Simulation summary

CsCl-type CaCd
functional: r²SCAN
remark: metallic, and in good metals electrons carry most of the heat
ratio of bulk modulus to shear modulus: 1.74
compressional wave velocity: 3.68 km s⁻¹
sound velocity vT (shear mode): 2.10 km s⁻¹
Debye velocity: 2.33 km s⁻¹
Debye temperature: 229 K
κph,min: 0.48 W/(m K)

cubic KBiO3 in #201
functional: r²SCAN
number of 2p electrons per oxygen atom in filled states: 5.0
occupied O 2p band center relative to the valence band maximum: -1.47 eV

tetragonal scandium zirconium ruthenium boride (Sc2ZrRu5B2) in #127
functional: r²SCAN
number of 2p electrons per boron atom in filled states: 2.4
centre of gravity of the occupied B 2p states with respect to the Fermi energy: -3.89 eV

orthorhombic yttrium indium oxide (Y3InO6) in #36
functional: HSE
computed E_gap: 4.0 eV
measured: Y1.5In0.5O3 (alloy, Ia-3): band gap 4.7 eV (film, UV-vis transmission)